Calculated properties

Crystal  Symmetry  Case  Method  Remark  Result  observed
CoFe  P6̄m2  -  LDA  -  density of states within about 0.2 eV of the Fermi energy 1.702 states/eV per atom; mean magnitude of the group velocity on the Fermi surface 2.598 10⁵ m/s; Hill shear modulus 166.7 GPa; polycrystalline Young's modulus (Hill) 428.1 GPa; elastic tensor component C11 587.3 GPa; elastic tensor component C12 209.0 GPa  -
Hg3In2S6  P3m1  +1% uniaxial strain along [11-20]  rev-vdW-DF2  -  unit-cell edge length a 4.114 Å; unit-cell parameter c 18.93 Å; theoretical density 6.084 g/cc; average nearest-neighbor distance ⟨dNN⟩ 2.544 Å; distance from sulfur to the closest atom in its first coordination shell 2.487 Å; longest S–neighbour distance in the first coordination sphere 2.748 Å  -
Zn6S2Se3Te  P3m1  -  PBE0+D3(BJ)  -  theoretical Eg^dir 2.134 eV  -
Ta₄WN₄Cl₄  P3m1  -  vdW-DF-cx  -  density of states within about 0.4 eV of the Fermi energy 0.512 states/eV per atom  -
NiSnSe  P213  on the lattice of PtSnSe  GGA-PBE  -  average nearest-neighbor distance ⟨dNN⟩ 2.608 Å; mean distance between the nickel site and the 6 closest atoms 2.638 Å  -
AlBNP  P3m1  -  rev-vdW-DF2  -  density of states within about 0.2 eV of the Fermi energy 0.134 states/eV per atom  -
theta-aluminum(III) oxide  -  +1.6% biaxial strain in the (001) plane  HSE06@PBE  -  theoretical Eg^dir 6.459 eV  unstrained Al2O3 (R-3c): band gap 8.8 eV
HfNbTi₂Si₄  Pmmm  at 4 GPa  r²SCAN  -  volume 15.1 Å³/atom  -
K₂CaFeF₇  Imma  -  PBE+U  -  volume 16.8 Å³/atom  -
MoReS₄  P6̄m2  -  rev-vdW-DF2  -  net magnetization 0.08 μ_B/atom  -
Ta₃VC₄  P2₁/m  +2% biaxial strain in the (001) plane  GGA-PBE  -  density of states within about 0.4 eV of the Fermi energy 0.397 states/eV per atom  -
Au₂ZnSiS₄  I4̄2m  at 4 GPa  r²SCAN  -  unit-cell edge length a 5.188 Å; unit-cell parameter c 11.61 Å; theoretical density 6.543 g/cc; average nearest-neighbor distance ⟨dNN⟩ 2.237 Å  -
MnP-type palladium monosilicide  -  -0.75% biaxial strain in the (001) plane  GGA-PBE  -  longest Pd–neighbour distance in the first coordination sphere 2.930 Å; out-of-plane strain normal to (001) 0.756 %  -
ordered NaTa₀.₅Nb₀.₅O₃  Fm3̄m  -  SevenNet-l3i5 (machine-learned potential)  -  Hill shear modulus 98.21 GPa; polycrystalline Young's modulus (Hill) 250.6 GPa; elastic tensor component C11 414.2 GPa; elastic tensor component C12 72.20 GPa; elastic tensor component C44 66.56 GPa  -
MnCoF₄  Cmmm  -  GGA-PBEsol  -  N(EF) 0.344 states/eV per atom; spin polarization near the Fermi level 100 %; maximum spin magnetic moment on a single atom 4.479 μ_B  -
SiC (carborundum)  Cm  -  PET-OMAD-S (machine-learned potential)  doubtful: it relaxed to a cell whose proportions differ from the given one's by over 8%  volume 10.8 Å³/atom  SiC (R3m): volume 10.33 Å³/atom (diffraction)
SrY₂CoO₅  Immm  spins alternating (001) planes  GGA-PBEsol  -  net magnetization 0.00 μ_B/atom  -
Ti3PtSi4  Pm  -  GGA-PBEsol  -  unit-cell edge length a 4.924 Å; b lattice parameter 3.715 Å; unit-cell parameter c 6.332 Å; theoretical density 6.468 g/cc; average nearest-neighbor distance ⟨dNN⟩ 2.463 Å; lattice angle β of the conventional cell 91.64 deg  -
TiSnTaS6  P3m1  +1% biaxial strain in the (0001) plane  r2SCAN+D3(BJ)  -  volume 20.8 Å³/atom  -
CSi₉  I4̄  -  LDA  -  mh* (harmonic average over directions) 0.362 m_e  -
ordered Hf₀.₄Zr₀.₄Ti₀.₂N  R3̄m  -1% biaxial strain in the (0001) plane  GGA-PBEsol  -  unit-cell edge length a 3.128 Å; unit-cell parameter c 38.98 Å; theoretical density 9.912 g/cc; average nearest-neighbor distance ⟨dNN⟩ 2.210 Å; distance from nitrogen to the closest atom in its first coordination shell 2.168 Å; longest N–neighbour distance in the first coordination sphere 2.285 Å  -
wurtzite aluminium antimonide  -  -  r2SCAN+D3(BJ)-ATM+SOC  -  elastic tensor component C33 121.8 GPa; elastic tensor component C44 25.64 GPa  -
MgGaAlSe4  I-4  -  r2SCAN+D4  -  effective mass of electrons 0.24 m_e  -
Hf₂N (dihafnium nitride)  P4₂/mnm  -1% biaxial strain in the (001) plane  GGA-PBE  -  density of states within about 0.2 eV of the Fermi energy 0.409 states/eV per atom  -
PtCu  P4/mmm  at 3 GPa  GGA-PBEsol  -  lowest zone-center optical phonon frequency (negative if imaginary) 174.7 1/cm  -
B20 cobalt monogermanide  P2₁3  -  GGA-PBE  -  volume 12.5 Å³/atom  -
ordered Ga₀.₇₅Al₀.₂₅Sb₀.₂₅As₀.₇₅  Cm  -  GGA-PBE  -  theoretical density 4.793 g/cc; average nearest-neighbor distance ⟨dNN⟩ 2.508 Å; unit-cell edge length a 13.76 Å; b lattice parameter 4.146 Å; unit-cell parameter c 7.186 Å; lattice angle β of the conventional cell 99.99 deg  -
YInN₂  P2₁/m  -  PET-OMAD-S (machine-learned potential)  -  Hill shear modulus 96.67 GPa; polycrystalline Young's modulus (Hill) 242.4 GPa; highest Gamma-point phonon wavenumber of the calculated cell 560.6 1/cm; relative energy E_rel (reference: Cmmm ordering) 4.445 meV atom⁻¹; Hill-averaged Poisson ratio 0.254; speed of sound (longitudinal, polycrystalline) 6.409 km/s  -
W₅MoN₆  Pmm2  -  GGA-PBE  -  longest Mo–neighbour distance in the first coordination sphere 2.329 Å  -
Ge3Si3N8  R3  -4.5% biaxial strain in the (0001) plane  GGA-PBEsol  -  volume 9.7 Å³/atom  -
NbS₂ (niobium(IV) sulfide)  -  2D sheet  BLYP  -  work function 5.78 eV  -
Ge₅C₃  P3m1  at 4 GPa  GGA-PBEsol  -  volume 14.8 Å³/atom  -